First-principles data

Compound	Space group	System	Theory	Theoretical energy gap [eV]	lab value
LiScAlBiO6	R3	-1.5% uniaxial strain along [1-100]	HSE	2.8	-
Mg2SSe	P-4m2	+1% biaxial strain in the (100) plane	r²SCAN	3.4	-
MgCd₂Sc₆Zn₃	Cmmm	-	HSE	0.0	-
Ca₃W₂O₉	R-3m	-	DD-RSH-CAM	4.9	-
MnP-type PtGe	Pnma	+0.75% biaxial strain in the (100) plane	HSE12s+SOC	0.0	unstrained PtGe (Pnma): band gap 0 eV (a metal, no gap)
Ta₈AlGaGe₂	P422	-	HSE12s	0.0	-
ordered Ga₀.₄Al₀.₆P	Imm2	-	DD-r2SCANH	2.4	-
Mn2NiPt9	P-3m1	+2.4% biaxial strain in the (0001) plane, other dimensions held	GGA-PBEsol	0.0	-
Cs4K2Rb2Se3S	Fmm2	-	AM05	1.9	-
RbGaBr₃	C2/m	-	vdW-DF3-opt1	2.9	-
MgAg₂SnS₄	P-42m	-2% biaxial strain in the (001) plane	HSE	1.7	-
Cs2AgBiBr6	Fm-3m	-	LAK	2.0	band gap 2.3 eV (indirect)